w-BN
functional: RPBE
volume per atom: 6 Å³/atom
experiment: BN (F-43m): volume = 5.91 Å³/atom (diffraction)

wurtzite SiC, ε_biax = +2% in the (0001) plane
functional: GFN1-xTB (tight binding)
computed direct band gap: 4.299 eV
experiment: unstrained SiC (3C, F-43m): smallest direct gap = 6.0 eV (298 K)

Na4MgZn3As4 [I-42m]
functional: DFT (LDA)
bulk modulus: 45 GPa

cubic Rb2S, ε_biax = -1.6% in the (001) plane
functional: MS2
remark: doubtful
directionally averaged hole effective mass (harmonic mean): 2.783 m_e

KLuS2 [R-3m]
functional: DFT-PBEsol
bulk modulus: 49 GPa

Zn4TeSe3 [P-43m]
functional: DFT (LDA)
longitudinal wave velocity of the polycrystalline aggregate: 4.331 km/s
transverse elastic wave velocity in the polycrystal: 2.270 km/s
θD from elastic constants: 266.3 K

cubic BaSnO3 [Pm-3m]
functional: DFT-PBEsol
arithmetic mean of the Voigt and Reuss shear moduli: 97.19 GPa
E_VRH: 240.4 GPa
C11: 285.0 GPa
C12: 85.76 GPa
C44: 95.59 GPa
experiment: shear modulus = 99.9 GPa (polycrystal, 95% dense, ultrasonic pulse-echo), Young's modulus = 244 GPa (cubic, ceramic, 298 K, about 95% dense)

AlBP2 [P-4m2]
functional: DFT-PBEsol
computed direct band gap: 0.592 eV

TiMoCu2 [P-6m2]
functional: DFT-PBEsol
volume per atom: 14 Å³/atom

MgPd3 [I4/mmm]
functional: LDA (VWN)
average DOS within approximately ±0.2 eV of the Fermi level: 0.687 states/eV per atom
Fermi-surface average of vF: 2.806 10⁵ m/s

ScAlN2 [P-4m2], ε_biax = -0.75% in the (100) plane
functional: DFT (LDA)
me*: 0.61 m_e

Sc4SeN3 [Pm-3m]
functional: DFT (r2SCAN)
average DOS within approximately ±0.4 eV of the Fermi level: 0.150 states/eV per atom

MoCu2Al [F-43m]
functional: DFT-PBEsol
average DOS within approximately ±0.2 eV of the Fermi level: 0.969 states/eV per atom
Fermi-surface average of vF: 2.370 10⁵ m/s
electron spin polarization in an energy window around EF: 12.70 %
arithmetic mean of the Voigt and Reuss shear moduli: 37.42 GPa
E_VRH: 104.2 GPa
C11: 178.4 GPa

rock-salt SrO [Fm-3m]
functional: DFT-PBEsol
directionally averaged hole effective mass (harmonic mean): 0.801 m_e

MgZnSe2 [R-3m]
functional: DFT-PBE
me*: 0.22 m_e

hcp Y
functional: MEAM (force field)
volume per atom: 33 Å³/atom
experiment: volume = 33.18 Å³/atom (diffraction)

Hf2Au [I4/mmm], +2.4% biaxial strain in the (001) plane
functional: DFT (LDA)
average DOS within approximately ±0.2 eV of the Fermi level: 0.425 states/eV per atom
Fermi-surface average of vF: 4.273 10⁵ m/s

AgCuIn2 [P-3m1]
functional: WC
average DOS within approximately ±0.2 eV of the Fermi level: 0.423 states/eV per atom
Fermi-surface average of vF: 10.43 10⁵ m/s

beta-LiAl
functional: DFT (r2SCAN)
electrical resistivity at 300 K: 39 μΩ-cm
experiment: resistivity = 27 μΩ cm (295 K)

GaAl2P2Sb [P3m1]
functional: DFT-PBEsol
arithmetic mean of the Voigt and Reuss shear moduli: 40.06 GPa
E_VRH: 101.5 GPa
C11: 134.7 GPa
C12: 45.94 GPa
C13: 37.28 GPa
C33: 143.2 GPa

CSi7 [P3m1]
functional: DFT-PBEsol
volume per atom: 17 Å³/atom

B1 ScN
functional: DFT (r2SCAN)
volume per atom: 11 Å³/atom
experiment: volume = 11.46 Å³/atom (diffraction)

PdS [P42/mmc]
functional: PET-OMAD-S (machine-learned potential)
volume per atom: 18 Å³/atom
experiment: PdS (P42/m): volume = 17.07 Å³/atom (diffraction)

delafossite ScCuO2 [R-3m]
functional: DFT-PBEsol
C33: 397.4 GPa
C44: 19.44 GPa
νH: 0.358
longitudinal wave velocity of the polycrystalline aggregate: 6.757 km/s
transverse elastic wave velocity in the polycrystal: 3.179 km/s
θD from elastic constants: 458.7 K